Simulation summary

## tetragonal FePt$_{2}$Ga (I4/mmm, tetragonal), (100)-oriented surface, 5.8 Å thick
r2SCAN results
remark: doubtful: the run may have ended in a false, metastable or unconverged electronic or spin state
spin polarisation near the Fermi level: -53.79 %
max. atomic spin moment m$_{s}$: 3.483 μB

## orthorhombic Ba$_{2}$SrCl$_{6}$ (Immm, orthorhombic), (110)-oriented surface, 8.2 Å thick
optB86b-vdW results
remark: doubtful: it includes the strain energy of another functional's geometry
surface energy per unit area: 0.3 J m⁻²

## tetragonal Rh$_{4}$Pt (I4/m, tetragonal), (101)-oriented surface, 9.7 Å thick
vdW-DF3-opt1 results
workfunction: 5.0 eV

## orthorhombic Ag$_{2}$SnSSe$_{2}$ (Cmc2$_{1}$, orthorhombic)
r2SCAN results
calculated bandgap: 0.3 eV

## orthorhombic Ca$_{3}$HfTi$_{2}$Ir$_{3}$Ga$_{3}$ (Imm2, orthorhombic)
PET-OMat-S+D3(BJ) (machine-learned potential) results
incompressibility: 131 GPa

## SrAgBiSe3 (P21/m), neutral Bi vacancy, 24-atom cell, from the pure elements
HSE06 results
remark: doubtful: it includes the strain energy of another functional's geometry
formation energy: 3.9 eV

## diindium selenide, (001)-oriented slab, ~9 Å thick, outermost In replaced by Ag
WC results
workfunction: 4.6 eV

## MgZn2SeTe2 (P3m1), neutral H interstitial, 24-atom cell, from the pure elements
r2SCAN results
formation energy: 1.7 eV

## scheelite lutetium vanadate, substitutional carbon impurity at the oxygen site, 1 in every 16 substituted
HSE06 results
calculated largest energy gap near the Fermi level: 2.032 eV
calculated E$_{gap}$ (HOMO-LUMO): 2.032 eV
total spin moment per cell: 2 μB
lab value: undoped LuVO4 (I41/amd): band gap 3.87 eV (luminescence excitation spectra)

## trigonal HfV$_{3}$Ga$_{2}$N$_{2}$ (P3m1, trigonal), neutral antisite vanadium on the hafnium sublattice, 32-atom host supercell, chemical potentials taken from the elemental phases
r²SCAN-L results
remark: doubtful: it includes the strain energy of another functional's geometry
formation energy: 0.3 eV

## monoclinic MgCd$_{4}$Zn$_{3}$S$_{8}$ (Cm, monoclinic), substitutional copper impurity at the cadmium site (site 3 of 4), 25% Cu doping
r2SCAN results
lattice parameter along the a axis: 26.85 Å
b-axis lattice constant: 3.917 Å
unit cell dimension c: 6.814 Å
average distance from the dopant site to its 4 nearest neighbors: 2.302 Å
volume change per atom: -4.717 %

## RbLi2F3 (I4/mmm)
PET-MAD-S 1.6 (machine-learned potential) results
remark: without LO-TO splitting
top zone-centre optical mode: 465 1/cm

## 1T-titanium(IV) telluride (P-3m1, trigonal), atomically thin sheet, 2-layer
r²SCAN+rVV10 results
electronic DOS in a window of about ±0.2 eV centered on the Fermi energy: 0.401 states/eV per atom

## tetragonal Ti$_{5}$CN$_{4}$ (I4/mmm, tetragonal)
rMS-RPBEl results
remark: doubtful: it includes the strain energy of another functional's geometry
E$_{form}$: -1.5 eV atom⁻¹

## monoclinic Y$_{2}$Cr$_{2}$C$_{3}$ (C2/m, monoclinic), substitutional boron impurity at the carbon site (3-fold site), 1 in every 12 substituted
AM05 results
remark: doubtful: it includes the strain energy of another functional's geometry
substitution energy: 0.4 eV

## tetragonal copper selenophosphate (I-42m, tetragonal)
r2SCAN results
lattice parameter along the a axis: 5.497 Å
unit cell dimension c: 10.82 Å

## cubic Pd$_{2}$AgSb (Fm-3m, cubic), (110)-oriented surface, 11.4 Å thick
mBEEF results
workfunction: 4.7 eV

## rhombohedral SnGeBi$_{2}$Te$_{5}$ (R3m, rhombohedral), neutral germanium vacancy defect, 36-atom host supercell, chemical potentials taken from the elemental phases
rVV10 results
formation energy: 1.5 eV

## NbRhNi8Al2 (P4/mmm), Fe substituting for Rh, 1 in 4
r2SCAN results
electronic DOS in a window of about ±0.4 eV centered on the Fermi energy: 0.584 states/eV per atom
spin polarisation near the Fermi level: -43.20 %
total spin moment per cell: 7.814 μB
max. atomic spin moment m$_{s}$: 2.149 μB

## tetragonal K$_{2}$AuBr$_{5}$ (I4mm, tetragonal)
PBEsol results
volume: 32 Å³ per atom

## rhombohedral Sc$_{4}$Cu$_{2}$GaAl (R-3m, rhombohedral), substitutional zinc impurity at the aluminum site, 1 in every 4 substituted
r2SCAN results
electronic DOS in a window of about ±0.4 eV centered on the Fermi energy: 0.654 states/eV per atom

## orthorhombic ordered ScSe$_{0.8}$S$_{0.2}$ (Immm, orthorhombic), neutral scandium vacancy defect (site 3 of 3), 30-atom host supercell, chemical potentials taken from the elemental phases
LDA results
remark: doubtful: it includes the strain energy of another functional's geometry
formation energy: 1.2 eV

## AgCuAl3 (I4mm), (110) surface, 11.9 Å film
r2SCAN results
workfunction: 4.4 eV

## monoclinic CoPt$_{2}$Ge$_{4}$ (C2/m, monoclinic), (010)-oriented surface, 8.3 Å thick
rev-vdW-DF2 results
remark: doubtful: it includes the strain energy of another functional's geometry
surface energy per unit area: 1.5 J m⁻²